First-principles data

crystal	symmetry	system	method	average volume per atom [Å³ per atom]	experiment
HfTiSnSiO8	I-4m2	at 4 GPa	PBEsol	11.1	-
HfTi2N3	P-3m1	-	optB88-vdW	10.3	-
wurtzite GaN	P63mc	+1.2% biaxial strain in the (11-20) plane	PBEsol	11.6	unstrained GaN (P63mc): volume 11.52 Å³/atom (diffraction)
trigonal Zn5MgSe3Te3	P3m1	-	PBE+U	26.9	-
tetragonal Ga2InAs3	I-4m2	-0.8% (001) biaxial strain	GFN1-xTB (tight binding)	24.4	-
GaSb	-	-	PET-OMAD-S (machine-learned potential)	28.5	-
trigonal Zr3Ti3C4	P3m1	-	MACE-MPA-0 (machine-learned potential)	14.3	-
Cu	-	under 10 GPa	PBEsol	10.8	Cu (Fm-3m) at ambient pressure: volume 11.83 Å³/atom (diffraction)
tetragonal NbVK2O6	P4/mmm	under 10 GPa	PBEsol	11.3	-
LuAlP2	P3m1	-	PET-OMAD-S (machine-learned potential)	24.2	-
monoclinic Ni3PtSiGe3	Pm	-	PET-OMat-S (machine-learned potential)	14.1	-
Al2O3	R-3	-	SevenNet-0 (machine-learned potential)	9.2	Al2O3 (R-3c): volume 8.47 Å³/atom (300 K, diffraction)